Calculated properties

DFT-LDA run on In₂MgGeO₆ in P6̄m2, at p = 8 GPa finished: volume per atom = 11.0 Å3/atom
AM05 run on ScBP₂ in P3̄m1, at p = 2.5 GPa finished: DOS within ~0.2 eV of EF = 0.272 states/eV per atom
PET-OMat-S (machine-learned potential) run on Pd2GaAl3 in Fmm2 finished: Hill-averaged shear modulus GH = 15.98 GPa, isotropic Young's modulus in the Voigt–Reuss–Hill (VRH) scheme = 45.45 GPa
DFT (PBEsol) run on CdCN₂ in R3̄m finished: softest optical mode frequency at q = 0 (negative if unstable) = 193.8 cm^-1
PET-OMat-S (machine-learned potential) run on Ga₂AgTi in Fm3̄m (remark: without LO-TO splitting) finished: highest-frequency Γ mode without LO–TO splitting = 183 cm^-1
rev-vdW-DF2 run on ordered W₀.₅Mo₀.₅S₀.₂₅Te₁.₇₅ in Pm, -2% strain applied along the [100] axis finished: largest S–ligand distance in the first coordination shell = 2.455 Å, mean ε_trans = 0.417 %
PBE+U run on MnSeO₅ in C2/c finished: lattice parameter a = 6.830 Å, b-axis length = 8.584 Å, length of lattice vector c = 6.997 Å, β angle of the conventional unit cell = 114.4 deg
PET-OMAD-S (machine-learned potential) run on Ge₃As₄ in Fd3̄m finished: volume per atom = 22.1 Å3/atom
PET-OMat-S (machine-learned potential) run on TiMo2N3 in P-3m1, +6.75% shear strain between [0001] and [11-20] finished: total energy per atom referenced to zero strain = 32.93 meV atom⁻¹, stress in shear = 15.59 GPa
DFT (PBE) run on ZnPbSSe in P3m1, at p = 4 GPa finished: calculated bandgap energy = 0.63 eV
PW91 run on Sc2YInN4 in Pmm2 finished: hole effective mass (harmonic mean over directions) = 0.379 mₑ
DFT (PBEsol) run on GaIn₂As₃ in I4̄m2, +1.5% (001) biaxial strain finished: volume per atom = 26.7 Å3/atom
PBE+D3(BJ) run on L12 Ru₃Nb in Pm3̄m, -0.8% (001) biaxial strain finished: DOS within ~0.2 eV of EF = 1.091 states/eV per atom, ⟨vF⟩ = 4.947 10⁵ m/s, total energy per atom referenced to zero strain = 2.195 meV atom⁻¹, average of the two in-plane principal stresses (tension taken as positive) = -3.236 GPa
SCAN run on Al₂YLaO₆ in I4̄2m, at p = 1.5 GPa finished: electron effective mass = 0.61 mₑ
DFT-LDA run on CdMgSSe in Pmm2 finished: hole effective mass (harmonic mean over directions) = 0.370 mₑ
MACE-MPA-0 (machine-learned potential) run on ordered Al₀.₅Ga₀.₅N in P3m1 finished: single-crystal elastic constant C44 = 90.00 GPa, VRH Poisson's ratio = 0.242, theoretical Vickers hardness (Hv, empirical model) = 15.92 GPa, polycrystalline longitudinal sound velocity = 8.183 km s⁻¹, shear sound speed (polycrystalline) = 4.776 km s⁻¹, Debye temperature (elastic) = 704.9 K
PET-MAD-S 1.6 (machine-learned potential) run on anti-CdCl2-type Cs₂O in R3̄m, +2.4% (0001) biaxial strain (remark: doubtful: it relaxed to a cell whose proportions differ from the given one's by over 8%; without LO-TO splitting) finished: highest-frequency Γ mode without LO–TO splitting = 256 cm^-1
DFT (PBEsol) run on AlKGeO₄ in P31c finished: E_form = -2.34 eV per atom
PW91 run on SnTe2 in Fd-3m finished: DOS within ~0.4 eV of EF = 0.647 states/eV per atom
HSE06@PBE run on Zr₂SnSrO₆ in P4/mmm finished: calculated minimum direct band gap = 4.201 eV
DFT (PBEsol) run on ordered CdSe₀.₅Te₀.₅ in R3̄m finished: bulk modulus = 63 GPa
DFT (PBE) run on NbTa₂C₃ in Immm, +3.6% shear deformation between [100] and [010] finished: mean nearest-neighbour (NN) spacing = 2.234 Å, shortest Ta–X distance (X in the first shell) = 2.231 Å, largest Ta–ligand distance in the first coordination shell = 2.241 Å
r2SCAN meta-GGA run on rock-salt SrS in Fm-3m finished: calculated bandgap energy = 2.92 eV; vs experimental value: band gap 4.32 eV (an indirect gap, at an unstated temperature)
DFT (PBEsol) run on MoHfO₅ in I4mm (remark: doubtful: it includes the strain energy of another functional's geometry) finished: E_form = -2.53 eV per atom